Compound; Symmetry; Case; experiment; Method; Remark; Result
AuEuSb; P63/mmc; -; -; r²SCAN+D4; -; ΔH_f -0.99 eV per atom
Re2C; P63/mmc; -; bulk modulus 375 GPa (single crystal, single-crystal XRD under compression); r²SCAN+rVV10; -; bulk elastic modulus 434 GPa
Cr2Sr3O8; R-3m; -; -; revPBE+D3; -; ΔH_f -2.48 eV per atom
nickelphosphide (Ni3P); -; -; -; HSE06+D3; -; net spin moment 0.20 Bohr magnetons per atom
hexagonal Laves phase Os2Y; -; -; formation enthalpy -74.4 kJ/mol (powder, direct synthesis calorimetry at 1473 K); revPBE+D3; -; ΔH_f -0.28 eV per atom
Ba2B6O13H4; P21; -; -; r²SCAN0; -; calculated band gap 8.37 eV
huntite-type YAl3B4O12; -; -; volume 9.03 Å³/atom (diffraction); HSE06+D3; -; average volume per atom 8.8 Å³ per atom
Mn3O4; I41/amd; -; -; HSEsol; -; "modulus of elasticity in shear (isotropic) 53.4 GPa; isotropic Young's modulus 144 GPa; isotropic transverse contraction ratio 0.344; C11 295 GPa; C12 92.1 GPa; C13 114 GPa"
B-type Sm2O3; -; -; a = 14.16, b = 3.621, c = 8.84 Å (powder X-ray diffraction, on the paper's own axes); HSE06; -; "unit-cell edge length a 14.260 Å; b lattice parameter 3.604 Å; c 8.848 Å; interaxial angle β 100.12 deg"
pyrite-type NiSe2; -; -; Debye temperature 297 K (calorimetric, near 0 K, from T^3 law); r2SCAN; -; "longitudinal sound speed c_l 4.79 km/s; shear-wave speed 2.90 km/s; θ_Debye 362 K"
AuBe5-type Ni5Zr; F-43m; -; -; LDA; -; average volume per atom 11.7 Å³ per atom
zircon-type LuPO4; I41/amd; -; formation enthalpy -1956 kJ/mol (powder, 298.15 K, oxide-melt solution calorimetry); PBE; -; ΔH_f -2.96 eV per atom
A15 GaV3; -; -; -; PBE; -; average volume per atom 13.7 Å³ per atom
baghdadite (ZrCa3Si2O9); -; -; -; r²SCAN+D3; -; "unit-cell edge length a 7.351 Å; b lattice parameter 10.137 Å; c 10.388 Å; interaxial angle β 91.06 deg"
ZnCo2O4; Fd-3m; on the r2SCAN+U structure; ZnCo2O4 (Fd-3m): band gap 1.3 eV (film, x-ray photoemission and absorption with optical spectroscopy); PBE0; -; calculated minimum direct band gap 4.81 eV
WOF4; P-1; -; -; vdW-DF2; -; calculated band gap 4.16 eV
monoclinic Ga2S3; Cc; -; highest zone-centre phonon 411 cm⁻¹ (powder, infrared spectroscopy); BLYP; without LO-TO splitting; ω_max(Γ) 364 cm-1
NdB6; Pm-3m; -; a = 4.128 Å (cubic); PBE; -; unit-cell edge length a 4.135 Å
zircon-type VLuO4; I41/amd; -; -; BLYP; -; ΔH_f -3.15 eV per atom
orthorhombic VInO4; -; -; -; r²SCANh; -; calculated minimum direct band gap 4.55 eV
CoBr2; P-3m1; -; -; rVV10; -; "C33 30.7 GPa; C44 7.3 GPa; C66 19.6 GPa"
AuIn2; Fm-3m; -; -; PET-OMAD, Reuss's bound at 300 K, on a structure that the potential relaxed and DFT didn't; -; bulk elastic modulus 61 GPa
beta-Na2S2; -; -; Na2S2 (R-3m): volume 26.23 Å³/atom (diffraction); r2SCAN; -; average volume per atom 22.1 Å³ per atom
stannite ZnCu2GeSe4; I-42m; -; ZnCu2GeSe4 (phase not stated): band gap 1.63 eV (direct); r²SCANh; -; calculated band gap 0.75 eV
MnCoNiLi3O6; C2; -; -; vdW-DF2; -; ΔH_f -1.91 eV per atom
Ba2YCu3O7; Pmmm; -; bulk modulus 70.8 GPa (295 K, bulk YBCO with microcracks); revPBE; -; bulk elastic modulus 94 GPa
rock-salt NaCl; Fm-3m; on the r2SCAN structure; bulk modulus 24 GPa (300 K); AFQMC, under hydrostatic pressure; in a supercell of 8 atoms, carried to the infinite crystal by the RPA; bulk elastic modulus 29 GPa
CoSb3 skutterudite; -; -; shear modulus 60 GPa (skutterudite, 298 K, 99% dense), Young's modulus 136 GPa (skutterudite, 298 K, 99% dense), Poisson's ratio 0.22; r²SCAN+D3; -; "modulus of elasticity in shear (isotropic) 68.2 GPa; isotropic Young's modulus 166 GPa; isotropic transverse contraction ratio 0.214; C11 210 GPa; C12 39.9 GPa; C13 39.9 GPa"
FeSi-type OsSi; -; -; a = 4.727 Å (experimental value quoted from Göransson et al.); PBEsol; -; unit-cell edge length a 4.743 Å
PrB6; Pm-3m; -; a = 4.121 Å (CaB6 type); rVV10; -; unit-cell edge length a 4.152 Å
Bi4Ge3O12; I-43d; -; -; HSE06, corrected for spin-orbit coupling; -; ΔH_f -1.37 eV per atom
Ga5Gd3O12; Ia-3d; -; bulk modulus 168 GPa (garnet, single crystal, from measured elastic constants, Brillouin scattering); HSEsol; -; bulk elastic modulus 183 GPa